Simulation summary

compound & space group & system & method & remark & work function [eV] & experiment \\
\hline
AgAuSn(100) surface & I4mm & 5.5 Å film & PBEsol & - & 4.37 & - \\
D022 VNi$_3$(100) surface & - & 8.7 Å film & PBEsol & - & 4.81 & - \\
PdPtSbSn(11$\bar{2}$0) surface & P3m1 & 4.1 Å film & PBEsol & - & 4.57 & - \\
ScAg & - & slab model of the (110) surface, about 10 Å thick, with Mg for the outermost Sc & PBEsol & - & 3.87 & - \\
AuCuSn$_2$(010) surface & Pnnm & 10.8 Å film & LDA & - & 4.64 & - \\
RuGe(110) surface & Pm$\bar{3}$m & 4.2 Å film & r²SCAN & doubtful & 4.69 & - \\
CoNiGeSi(100) surface & P2$_1$ & 9.1 Å film & PBE & - & 4.53 & - \\
ZrGeSi(110) surface & F222 & 6.6 Å film & r²SCAN & - & 3.85 & - \\
CoCu$_2$(001) surface & I4/mmm & 11.2 Å film & PBE & - & 4.54 & - \\
AgCd(11$\bar{2}$0) surface & P$\bar{6}$m2 & 6.0 Å film & PBE & - & 4.11 & - \\
HfWC(11$\bar{2}$0) surface & P3m1 & 7.7 Å film & r²SCAN & - & 3.46 & - \\
ZrTa2C3 & Pmmn & (010) surface, 4.6 Å film & PBE & - & 3.15 & - \\
half-Heusler TiPtGe & F-43m & (110) surface, 6.3 Å film & LDA & - & 4.58 & - \\
GeSiCSn(11$\bar{2}$0) surface & R3m & 5.6 Å film & PBE & - & 4.66 & - \\
WPb2 & P6222 & (11-20) surface, 10.2 Å film & PBEsol & - & 3.92 & - \\
C & R$\bar{3}$m & nanosheet, 1 layer & PBE+D2 & - & 4.24 & C (graphene, P63/mmc): work function 4.31 eV (monolayer, film, 300 K, scanning Kelvin probe microscopy with gold-calibrated tip) \\
pyrite-type PdSe$_2$(010) surface & - & 9.4 Å film & LDA & - & 5.13 & PdSe2 (puckered pentagonal layered, Pbca): work function 4.88 eV (film, 20 layers, Kelvin probe force microscopy) \\
hcp Ag & P63/mmc & (0001) surface, 11.8 Å film & r²SCAN & - & 4.45 & Ag (phase not stated): work function 4.26 eV (relatively uncertain, photoemission) \\
TiMoN$_2$(10$\bar{1}$0) surface & P$\bar{3}$m1 & 4.9 Å film & LDA & - & 4.61 & - \\
GaTe & - & neutral Ga vacancy (site 3 of 3) in a sheet, 36-atom cell & PBE & - & 5.10 & - \\
HfVSi & P4/nmm & (100) surface, 7.2 Å film & LDA & - & 4.34 & - \\
FeCoPd$_2$(110) surface & Pmmm & 6.6 Å film & PBE & - & 4.84 & - \\
TaWN$_2$(100) surface & Pmn2$_1$ & 7.6 Å film & r²SCAN & - & 3.68 & - \\
TiSiGe(100) surface & C2/m & 13.7 Å film & r²SCAN & - & 4.21 & - \\